rock-salt CaO (space group Fm-3m)
functional: AM05
compressional wave velocity vp: 7.94 km/s
transverse sound speed cT: 4.79 km/s
Debye temperature (ΘD): 660 K
observed: longitudinal speed of sound 8.155 km/s (rock salt, 298 K, Hill average of single-crystal constants, ultrasonic pulse), transverse speed of sound 4.932 km/s (rock salt, 298 K, Hill average of single-crystal constants, ultrasonic pulse), Debye temperature 674.9 K (rock salt, single crystal, 298 K, from elastic constants, Hill average from single-crystal constants)

SmCrO3 (space group Pnma)
functional: RPBE
compressional wave velocity vp: 6.32 km/s
transverse sound speed cT: 3.48 km/s
Debye temperature (ΘD): 506 K

marokite (CaMn2O4)
functional: PBE+U
compressional wave velocity vp: 6.53 km/s
transverse sound speed cT: 3.86 km/s
Debye temperature (ΘD): 559 K

stibnite S3Sb2 (space group Pnma)
functional: r²SCAN+D3
compressional wave velocity vp: 3.32 km/s
transverse sound speed cT: 1.92 km/s
Debye temperature (ΘD): 209 K
observed: Debye temperature 310 K (orthorhombic)

bcc W
functional: DFT (r2SCAN)
compressional wave velocity vp: 5.31 km/s
Debye temperature (ΘD): 385 K
observed: longitudinal speed of sound 5221 m/s (293 K, annealed), Debye temperature 400 K (compiled low-temperature limit)

As2LiSn2 (space group R-3m)
functional: DFT (r2SCAN)
compressional wave velocity vp: 3.19 km/s
Debye temperature (ΘD): 161 K

B2CLuNi2 (space group I4/mmm)
functional: DFT (PBE)
compressional wave velocity vp: 5.84 km/s
transverse sound speed cT: 2.97 km/s
Debye temperature (ΘD): 446 K
observed: Debye temperature 360 K (calorimetric, specific heat)

F2Pb (space group Fm-3m)
functional: revTPSS
compressional wave velocity vp: 3.66 km/s
transverse sound speed cT: 1.76 km/s
Debye temperature (ΘD): 227 K
observed: longitudinal speed of sound 3.407 km/s (fluorite, 298 K, Hill average of single-crystal elastic constants, resonance), transverse speed of sound 1.7 km/s (fluorite, single crystal, 298 K, Hill average of single-crystal constants, resonance), Debye temperature 218 K (β)